formula, symmetry, case, observed, method, calculated smallest direct gap [eV]
coesite (SiO2), C2/c, +0.5% biaxial strain in the (010) plane, "unstrained SiO2 (P42/mnm): optical gap = 8.75 eV (single crystal, 290 K, optical absorption threshold)", B3LYP, 8.181
CdGa4Sb4Te, R3m, -, "CdGa4Sb4Te (alloy, F-43m): band gap = 0.8 eV (300 K, handbook value)", hybrid DFT (HSE06), 0.667
AgP2, P2_1/c, +2% biaxial strain in the (100) plane, -, GW (G₀W₀@r2SCAN), 1.252
KInCl3, R3, -1% biaxial strain in the (0001) plane, -, AK13, 3.110
SrBi2S6, P-31m, +1% uniaxial strain along [1-100], -, r2SCAN+SOC, 0.344
Sr2ScO3Cl, P4/nmm, +1.5% uniaxial strain along [110], -, hybrid DFT (HSE06), 5.711
ordered Mg0.75Zn0.25O, Pmm2, at 4 GPa, -, hybrid DFT (HSE06), 4.709
Sc2InGaN4, Pm, -, -, WC, 1.672
β-WO3, Pbcn, +1% uniaxial strain along [100], "unstrained WO3 (P21/c): smallest direct gap = 3.5 eV (direct optical gap, photoelectrochemical)", DFT (r2SCAN), 1.962
Cd4Hg2SSe5, P3m1, -, -, PBE0+SOC, 1.254
Rb2InScS4, P2/m, -, -, DFT (LDA), 1.424
GaGeTe, C2/m, -, -, r2SCAN+rVV10+SOC, 0.439